{"compound": "molybdenum (Mo)", "method": "DFT-PBE", "cell length a [angstrom]": 3.158, "D_calc [g/cm3]": 10.12, "mean NN distance [angstrom]": 2.735, "shortest Mo nearest-neighbour distance [angstrom]": 2.735, "longest Mo–X distance (X = first-shell neighbor) [angstrom]": 2.735, "lab value": "a = 3.147 Å (bcc, extrapolated to zero carbon content), density = 10240 kg/m³, or 10.24 g/cm³"}
{"compound": "Mg-Ce-Cu compound Mg₂CeCu₉", "space_group": "#194", "method": "DFT (LDA)", "calculated bandgap energy [eV]": 0.00, "lab value": "band gap = 0 eV (a metal, no gap)"}
{"compound": "Pt-Cu-Al compound PtCuAl₃", "space_group": "#156", "system": "(0001) biaxial strain, ε = -1%", "method": "EAM (force field)", "remark": "doubtful: it relaxed to a cell whose proportions differ from the given one's by over 8%; without LO-TO splitting", "ω_max(Γ) [cm^-1]": 340}
{"compound": "cadmium manganese telluride (CdMnTe₂)", "space_group": "#8", "method": "LDA (VWN)", "magnetic moment per atom [Bohr magnetons per atom]": 0.00}
{"compound": "cobalt metal (Co)", "space_group": "#139", "method": "r2SCAN+rVV10", "remark": "doubtful: it relaxed to a cell whose proportions differ from the given one's by over 8%", "DOS within ~0.2 eV of EF [states/eV per atom]": 0.959, "Fermi-surface average of vF [10⁵ m/s]": 4.908, "spin polarization near the Fermi level [%]": -72.21, "Hill-averaged shear modulus GH [GPa]": 104.4, "VRH-averaged elastic modulus E [GPa]": 269.5, "highest spin magnetic moment among all atomic sites [μB]": 1.987, "lab value": "Co (P63/mmc): shear modulus = 76.532 GPa, ordered moment = 1.72 μB (for Co, 0 K, neutron diffraction); Co (hcp, P63/mmc): Young's modulus = 209 GPa (polycrystal, 293 K, annealed)"}
{"compound": "ordered InP₀.₅As₀.₅", "space_group": "#115", "method": "hybrid DFT (HSE06)", "calculated minimum vertical band gap [eV]": 0.693}
{"compound": "GaTe", "space_group": "R3m", "method": "rev-vdW-DF2", "ΔE (vs. P63/mmc phase) [meV per atom]": -1.94}
{"compound": "titanium tin sulfide (TiSnS₄)", "space_group": "#156", "method": "hybrid DFT (HSE06)", "calculated bandgap energy [eV]": 1.15}
{"compound": "strontium hafnium ruthenium oxide (Sr₂HfRuO₆)", "space_group": "#87", "method": "DFT (LDA)", "cell length a [angstrom]": 5.566, "unit cell dimension c [angstrom]": 7.976, "D_calc [g/cm3]": 7.402, "mean NN distance [angstrom]": 2.091}
{"compound": "4H-carborundum", "method": "SCAN", "average electron effective mass [m_e]": 0.35, "lab value": "electron mass = 0.36 m_e (4H, conductivity)"}
{"compound": "strontium iron phosphide (SrFe₅P₃)", "space_group": "#63", "method": "DFT-PBE", "magnetic moment per atom [Bohr magnetons per atom]": 0.58}
{"compound": "Zn2SSe", "space_group": "R3m", "method": "Stillinger-Weber (force field)", "ΔE (vs. P63mc phase) [meV per atom]": 0.00}
{"compound": "rubidium indium zirconium oxide (RbInZr₂O₆)", "space_group": "#121", "method": "revTPSS", "average electron effective mass [m_e]": 0.42}
{"compound": "antimony(III) selenide (Sb₂Se₃)", "system": "two-dimensional crystal", "method": "hybrid DFT (HSE06)", "ionization energy [eV]": 5.58}
{"compound": "ordered Mg₀.₅Zn₀.₅SnO₂", "space_group": "#129", "system": "at 1 GPa", "method": "DFT (LDA)", "direction-averaged hole mass mh (harmonic mean) [m_e]": 0.668}
{"compound": "zirconium tungsten sulfide (ZrW₃S₈)", "space_group": "#25", "method": "PBE+D3(BJ)", "DOS within ~0.4 eV of EF [states/eV per atom]": 0.280}
{"compound": "ruthenium niobium oxide (RuNbO₄)", "space_group": "#65", "system": "+1.5% shear deformation between [001] and [010]", "method": "SevenNet-l3i5 (machine-learned potential)", "E_strain [meV per atom]": 0.412, "tangential stress [GPa]": 0.765}
{"compound": "tantalum titanium silicide (TaTiSi₂)", "space_group": "#65", "method": "vdW-DF-cx", "DOS within ~0.2 eV of EF [states/eV per atom]": 0.528, "Fermi-surface average of vF [10⁵ m/s]": 4.522}
{"compound": "Au-Pd-Sn compound AuPd₂Sn", "space_group": "#40", "method": "SevenNet-l3i5 (machine-learned potential)", "formation enthalpy [eV per atom]": -0.36}
{"compound": "zinc-blende ruthenium mononitride", "method": "DFT (LDA)", "DOS within ~0.2 eV of EF [states/eV per atom]": 0.627, "Fermi-surface average of vF [10⁵ m/s]": 4.467}
{"compound": "magnesium mercury sulfide (Mg₅HgS₆)", "space_group": "#156", "method": "HSE06@PBE", "calculated minimum vertical band gap [eV]": 2.403}
{"compound": "Sr₂CuB₂O₆", "space_group": "#166", "system": "at 12 GPa", "method": "DFT-PBE", "DOS within ~0.4 eV of EF [states/eV per atom]": 0.193, "spin polarization near the Fermi level [%]": -83.08, "highest spin magnetic moment among all atomic sites [μB]": 0.675}
{"compound": "diplatinum silicide (Pt₂Si)", "space_group": "#62", "method": "BLYP", "remark": "doubtful: it includes the strain energy of another functional's geometry", "formation enthalpy [eV per atom]": -0.40, "lab value": "Pt2Si (I4/mmm): formation enthalpy = -190 kJ/mol, or -0.64 eV/atom (298.15 K, calorimetry)"}
{"compound": "lead zirconium tin oxide (Pb₂ZrSnO₆)", "space_group": "#99", "system": "(100) biaxial strain, ε = -1.5%", "method": "DFT-PBEsol", "direction-averaged hole mass mh (harmonic mean) [m_e]": 0.900, "E_strain [meV per atom]": 6.280, "mean in-plane stress σ∥ (positive = tensile) [GPa]": -4.641}
{"compound": "Y2Cr2O3S3", "space_group": "P-4m2", "system": "on the lattice of Y2Ti2O3S3", "method": "DFT (LDA)", "DOS within ~0.2 eV of EF [states/eV per atom]": 0.349, "spin polarization near the Fermi level [%]": 92.01, "highest spin magnetic moment among all atomic sites [μB]": 2.893}
{"compound": "IrNi₃Ge₂Si₂", "space_group": "#6", "system": "(001) biaxial strain, ε = +1%", "method": "DFT-PBEsol", "average volume per atom [Å3/atom]": 13.2}
{"compound": "A15 vanadium-gallium", "method": "WC", "remark": "doubtful: it includes the strain energy of another functional's geometry", "formation enthalpy [eV per atom]": -0.18}
{"compound": "vanadium(IV) sulfide (VS₂)", "space_group": "#205", "method": "DFT (LDA)", "remark": "doubtful: it includes the strain energy of another functional's geometry", "ΔE (vs. Imma phase) [meV per atom]": -69.58}
{"compound": "aluminium nitride (AlN)", "method": "DFT-PBEsol", "average volume per atom [Å3/atom]": 10.6, "lab value": "volume = 10.43 Å³/atom (diffraction)"}
{"compound": "AlInO3", "space_group": "R-3c", "system": "+1% biaxial strain in the (0001) plane", "method": "MACE-MPA-0 (machine-learned potential)", "E_strain [meV per atom]": 2.953, "mean in-plane stress σ∥ (positive = tensile) [GPa]": 4.546}
{"compound": "calcium cadmium oxide (CaCdO₂)", "space_group": "#123", "system": "in the unit cell of CaCuO₂", "method": "vdW-DF-cx", "calculated bandgap energy [eV]": 0.00, "lab value": "unstrained Cd0.5Ca0.5O (alloy, Fm-3m): optical gap = 2.83 eV"}
{"compound": "gallium monoselenide (GaSe)", "system": "two-dimensional crystal", "method": "LAK", "ionization energy [eV]": 6.04}